Computed values

GGA-PBE gives Co4Fe3Ni5 [Pmmm] a lattice parameter a of 3.533 Å, a b lattice parameter of 3.579 Å and a c of 10.54 Å.

GGA-PBEsol predicts that As2Cu2Mg3Te [P4/mmm] has a lattice parameter a of 3.988 Å and a c of 9.415 Å.

GGA-PBEsol gives Sr substituting for Y (site 2 of 2) in Y2ScGaN4 [R3m] (1 in 8) a lattice parameter a of 3.301 Å, a c of 31.61 Å, a mean dopant–neighbour distance over the 6 closest atoms of 2.480 Å and a ΔV/V (per-atom volumes) of 1.374 %.

Experiment gives Ca2NCl (R-3m) a = 3.666, c = 19.711 Å. GGA-PBEsol predicts that Ca2NCl (calcium nitride chloride) [R-3m] has a lattice parameter a of 3.614 Å, a c of 19.58 Å, a density of 2.916 g/cm³, a mean nearest-neighbour (NN) spacing of 2.543 Å and a minimum atomic pair distance r_min of 2.417 Å.

GGA-PBEsol gives Bi substituting for Sn in SnGeO4 [P-421m] (1 in 4) a lattice parameter a of 4.640 Å, a c of 6.211 Å, a mean dopant–neighbour distance over the 6 closest atoms of 2.166 Å and a ΔV/V (per-atom volumes) of 3.369 %.

GGA-PBEsol gives Fe2Ni [P-3m1] a lattice parameter a of 3.967 Å, a c of 2.421 Å, a density of 8.573 g/cm³, a mean nearest-neighbour (NN) spacing of 2.415 Å and a minimum atomic pair distance r_min of 2.411 Å.

In experiments on TiSi2 (Cmcm), a = 3.55, b = 13.49, c = 3.55 Å (film, X-ray diffraction, on the paper's own axes). r²SCAN predicts that C49 titanium disilicide [Cmcm] has a lattice parameter a of 3.529 Å, a b lattice parameter of 13.54 Å and a c of 3.563 Å.

GGA-PBE gives Ge2SiC [P3m1] a lattice parameter a of 3.592 Å and a c of 6.088 Å.

r²SCAN predicts that As3Ga4In2P3 [P1] has a lattice parameter a of 6.968 Å, a b lattice parameter of 6.982 Å and a c of 6.993 Å.

GGA-PBEsol gives ordered Si0.75Ge0.25 [P-4m2] a lattice parameter a of 3.880 Å, a c of 5.485 Å, a density of 3.155 g/cm³, a mean nearest-neighbour (NN) spacing of 2.368 Å and an average nearest-neighbor distance around Si (CN = 4) of 2.370 Å.

GGA-PBE gives K2Pb2PSb [P3m1] a lattice parameter a of 4.436 Å, a c of 12.72 Å, a density of 4.944 g/cm³, a mean nearest-neighbour (NN) spacing of 3.063 Å and a minimum atomic pair distance r_min of 2.839 Å.

GGA-PBE predicts that a film with its surfaces parallel to the (10-10) planes of AuCuSn2 (~8 Å thick) has a lattice parameter a of 4.316 Å, a b lattice parameter of 5.324 Å, a mean nearest-neighbour (NN) spacing of 2.678 Å and a thickness excluding van der Waals radii of 5.798 Å.

GGA-PBEsol gives tellurium-site arsenic (next to 3 Sb) in a sheet of GeSb2SeTe3 (sublattice concentration 1/12) a lattice parameter a of 4.100 Å, a thickness excluding van der Waals radii of 10.78 Å, a mean dopant–neighbour distance over the 3 closest atoms of 2.723 Å and a per-atom area change ΔA/A_0 of -2.004 %.

GGA-PBEsol predicts that B2NP [P3m1] has a lattice parameter a of 2.876 Å, a c of 4.853 Å, a density of 3.181 g/cm³, a mean nearest-neighbour (NN) spacing of 1.689 Å and a minimum atomic pair distance r_min of 1.591 Å.

As measured, unstrained MoS2 (hexagonal MoS2 type, P63/mmc) has a = 3.16, c = 12.295 Å. PBE+D3(BJ) gives 2H-molybdenum disulfide (at a (0001) biaxial strain of +3.6%) a lattice parameter a of 3.261 Å and a c of 11.92 Å.

GGA-PBE gives NbO5Ta [Pmm2] a lattice parameter a of 3.849 Å, a b lattice parameter of 7.392 Å and a c of 6.245 Å.